compound  space group  system  method  mean atomic volume [A^3/atom]  observed
WN  I4/mmm  -  PBE  12.3  WN (P-6m2): volume 10.23 Å³/atom (diffraction)
InTlZn4Sr2  R-3m  -  PBEsol  22.2  -
NbTaP2  P-6m2  -1% uniaxial strain along [1-100]  PET-OMAD-S (machine-learned potential)  15.4  -
In3Al2GaP3As3  Cm  -  PBE  25.2  -